Computed values

| formula | symmetry | case | theory | remark | result | experiment |
|---|---|---|---|---|---|---|
| Sn2Si2CGe3 | Amm2, no. 38 | under uniaxial strain of -3% in the [001] direction | SCAN | doubtful: the k-mesh, or the interpolation on it, may be too coarse | density of states within about 0.2 eV of the Fermi level 0.125 states/eV per atom | - |
| V3Mo2 | R-3m | at 3 GPa | DFT (PBEsol) | - | volume 13.6 Å³/atom | - |
| strontium calcium nitride (SrCa2N2) | P-3m1, no. 164 | - | r2SCAN meta-GGA | - | calculated band gap 2.12 eV | - |
| Pt2CuAl2 intermetallic | P3m1, no. 156 | at the lattice parameters of Ni2CuAl2 | HSE12s | - | calculated band gap 0.00 eV | - |
| ZrNi2Si2 | I4/mmm | at 7.5 GPa | DFT (PBEsol) | without LO-TO splitting | highest zone-center phonon frequency 535 cm-1 | - |
| barium lanthanum niobium oxide (Ba2LaNbO6) | I4/m, no. 87 | - | DFT (PBEsol) | without LO-TO splitting | highest zone-center phonon frequency 758 cm-1 | - |
| ZnSeF | C2, no. 5 | biaxially strained by +2.4% in the (001) plane | HSE06 hybrid DFT | - | longest distance from F to its first shell of neighbours 1.945 Å; strain normal to the (001) plane -0.989 % | - |
| Y2Rh2In | Immm | - | r2SCAN+rVV10 | - | density of states within about 0.2 eV of the Fermi level 0.576 states/eV per atom | - |
| stannite silver zinc tin sulfide | - | - | GLLB-SC | - | calculated band gap 1.29 eV | - |
| Ta2CAs | R3m, no. 160 | - | PET-MAD-S 1.6 (machine-learned potential) | - | lowest optical phonon at the zone centre (negative if imaginary) 119.6 cm⁻¹ | - |
| Hf5S3Se5Te2 | P3m1, no. 156 | biaxially strained by +4.5% in the (0001) plane | HISS | - | calculated smallest direct gap 1.345 eV | - |
| BaCaZnSe3 | Cmcm | - | PET-OMat-S (machine-learned potential) | - | formation energy -1.58 eV/atom | - |
| magnesium gallium silicide (Mg2GaSi) | Amm2, no. 38 | - | HSE06 hybrid DFT | - | formation energy -0.10 eV/atom | - |
| Y4PAsBi2 | P2/m | - | PET-OMat-S (machine-learned potential) | - | volume 27.5 Å³/atom | - |
| LaAsO3 | R3m, no. 160 | - | DFT-LDA | doubtful | hole mass (harmonic mean over directions) 3.611 m_e | - |
| YTiBr2Cl4 | P1 | - | BEEF-vdW | - | largest spin moment on one atom 0.891 μB; energy of mixing from YBrCl2 and TiBrCl2 in the P1 structure 16.28 meV/atom | - |
| PdAuIn2 intermetallic | Fm-3m, no. 225 | - | PET-OMat-S (machine-learned potential) | - | formation energy -0.29 eV/atom | - |
| HfTiAu2 intermetallic | P4mm, no. 99 | - | PET-MAD-S 1.6 (machine-learned potential) | - | lowest optical phonon at the zone centre (negative if imaginary) 97.09 cm⁻¹ | - |
| hafnium disulphide | Pca21, no. 29 | - | HSE06 hybrid DFT | - | formation energy -1.61 eV/atom | - |
| Hg4STe3 | Pmm2, no. 25 | - | r2SCAN meta-GGA | - | density 7.671 g/cm³; mean distance to the nearest neighbour 2.712 Å; lattice constant a 4.540 Å; lattice constant b 9.105 Å; lattice constant c 6.374 Å; mean distance from the Hg site to its 4 nearest neighbours 2.780 Å | - |
| rhombohedral LN | R3c, no. 161 | under uniaxial strain of +2.4% in the [0001] direction | DFT (PBEsol) | without LO-TO splitting | highest zone-center phonon frequency 870 cm-1 | unstrained LiNbO3 (R-3): highest zone-centre phonon = 738 cm⁻¹ (powder, Raman scattering) |
| Hf3NbSn2 intermetallic | Amm2, no. 38 | - | DFT (PBEsol) | doubtful: it relaxed to a cell whose proportions differ from the given one's by over 8% | longitudinal speed of sound in a polycrystal 4.088 km/s; transverse speed of sound in a polycrystal 2.045 km/s; elastic Debye temperature 249.7 K | - |
| hafnium tin selenide (Hf2SnSe6) | P-3m1, no. 164 | biaxially strained by +1% in the (0001) plane | r2SCAN+D3(BJ) | - | lowest optical phonon at the zone centre (negative if imaginary) 17.06 cm⁻¹ | - |
| L12 TiAl3 | Pm-3m | - | DFT-LDA | - | lowest optical phonon at the zone centre (negative if imaginary) 266.9 cm⁻¹ | - |
| copper mercury lead sulfide (Cu2HgPbS4) | I-42m, no. 121 | external pressure of 1 GPa | DFT (PBEsol) | - | density of states within about 0.2 eV of the Fermi level 0.279 states/eV per atom | - |
| NiAs-type SnCu | P63/mmc, no. 194 | +2.4% equibiaxial strain in (10-10), other strain components zero | HSE06 hybrid DFT | - | lowest optical phonon at the zone centre (negative if imaginary) 87.57 cm⁻¹ | - |
| hafnium chromium nitride (Hf2CrN3) | Immm, no. 71 | biaxially strained by -1.5% in the (001) plane | r2SCAN+rVV10 | - | density of states within about 0.2 eV of the Fermi level 0.239 states/eV per atom; spin polarisation near the Fermi level -8.60 %; largest spin moment on one atom 2.644 μB | - |
| Sb3O4Br | P4/mmm, no. 123 | - | PBEsol+D3 | doubtful: the gap is so narrow that the bands may be inverted | hole mass (harmonic mean over directions) 2.490 m_e | - |
| LaPt2Sn intermetallic | R-3m, no. 166 | - | r2SCAN meta-GGA | - | phonon-limited resistivity at 300 K 19.3 μΩ cm | - |
| hafnium titanium indium boride (HfTi2InB) | P4/mmm, no. 123 | - | HSE06 hybrid DFT | - | bulk modulus 137 GPa | - |
| barium calcium gold silicide (BaCaAu4Si4) | Cmmm, no. 65 | - | r2SCAN meta-GGA | - | formation energy -0.48 eV/atom | - |
| Ge3Si | P3m1, no. 156 | biaxially strained by +1% in the (0001) plane | GW (G0W0@HSE06) | - | calculated band gap 0.79 eV | - |